Nb12AlSi5C6 (#189) was studied in r2SCAN meta-GGA, where its mean atomic volume equals 14.0 A^3/atom.
Cd2HgZn3Te6 (#157) was studied in HSE06 hybrid DFT, where its mean atomic volume equals 32.1 A^3/atom.
Ru5Ni5IrCo (Imm2) was studied in r2SCAN meta-GGA, where its mean atomic volume equals 12.3 A^3/atom.
Within PET-OMat-S (machine-learned potential), PtNi2B (#63) is found to have a mean atomic volume of 10.7 A^3/atom.
Within r2SCAN meta-GGA, Ba2MgBi2 (Cmc21) is found to have a mean atomic volume of 40.6 A^3/atom.
Be3HgMg2Te6 (#8) was studied in MACE-MPA-0 (machine-learned potential), where its mean atomic volume equals 28.7 A^3/atom.
Within r2SCAN meta-GGA, VCoSi (Pnma) is found to have a mean atomic volume of 11.8 A^3/atom. When VCoSi (Pnma) is measured, the volume is 12.23 Å³/atom (293 K, diffraction).
Pd2Ni (#139) was studied in DFT (PBEsol), where its mean atomic volume equals 13.3 A^3/atom.
BiSbSe2Cl2 (#6) was studied in MACE-MPA-0+D3(BJ) (machine-learned potential), where its mean atomic volume equals 29.2 A^3/atom.
Within r2SCAN+D3(BJ), TaSn2S6 (C2/m) is found to have a mean atomic volume of 22.4 A^3/atom.
La3Y3P2As4 (#5) was studied in PET-OMat-S (machine-learned potential), where its mean atomic volume equals 26.5 A^3/atom.
InGaAlAs3 (#156) was studied in r2SCAN meta-GGA, where its mean atomic volume equals 24.6 A^3/atom.
Within HSE06 hybrid DFT, CdSe (#5) (remark: doubtful) is found to have a mean atomic volume of 25.7 A^3/atom. Experimentally, CdSe (P63mc) has a volume of 28.05 Å³/atom (diffraction).
AgTeSe4 (P2/c) was studied in PET-OMat-S (machine-learned potential), where its mean atomic volume equals 28.5 A^3/atom.
Within PET-OMAD-S (machine-learned potential), WSO2 (#123) is found to have a mean atomic volume of 16.9 A^3/atom.
Within PET-OMAD-S (machine-learned potential), YRh2B2C (#139) is found to have a mean atomic volume of 12.0 A^3/atom.
Within SevenNet-l3i5 (machine-learned potential), pyrochlore In2Ir2O7 is found to have a mean atomic volume of 11.7 A^3/atom.
Within HSE06 hybrid DFT, Li2CO3 (#194) is found to have a mean atomic volume of 9.6 A^3/atom. Measurements on Li2CO3 (C2/c) find a volume of 9.74 Å³/atom (diffraction).
HfTi4MoN6 (C2/m) was studied in r2SCAN meta-GGA, where its mean atomic volume equals 10.0 A^3/atom.
Ag3Cu7 (#123) was studied in r2SCAN+rVV10, where its mean atomic volume equals 13.0 A^3/atom.
TaNb3Co4P4 (Pm) was studied in r2SCAN meta-GGA, where its mean atomic volume equals 12.6 A^3/atom.
Ag2CdSiS2Te2 (#42) was studied in HSE06 hybrid DFT, where its mean atomic volume equals 26.9 A^3/atom.
ordered CdTe0.75Se0.25 (#8) was studied in PBEsol+D3(BJ), where its mean atomic volume equals 32.0 A^3/atom.
Within DFT (PBEsol), Nb4Ru5Ir (#2) is found to have a mean atomic volume of 15.2 A^3/atom.
ordered In0.1Ga0.1Al0.8As0.8Sb0.2 (#6) was studied in optPBE-vdW, where its mean atomic volume equals 25.6 A^3/atom.
W3S5Te (#8) was studied in GFN1-xTB (tight binding) (remark: doubtful: it relaxed to a cell whose proportions differ from the given one's by over 8%), where its mean atomic volume equals 17.5 A^3/atom.
ordered Pt3Si0.5Ge0.5 (#121) was studied in PET-OMat-S (machine-learned potential), where its mean atomic volume equals 15.3 A^3/atom.
Within DFT (PBEsol), Y2TeSe2 (#12) is found to have a mean atomic volume of 29.7 A^3/atom.
Ta7W (Cmmm) was studied in EAM (force field), where its mean atomic volume equals 17.7 A^3/atom.
Within DFT (PBEsol), Ti4Mo (#87) is found to have a mean atomic volume of 16.2 A^3/atom.
BaMg2AsBi (#8) was studied in GAM, where its mean atomic volume equals 32.7 A^3/atom.
NiAu2CuSn2 (#71) was studied in SevenNet-l3i5 (machine-learned potential), where its mean atomic volume equals 18.4 A^3/atom.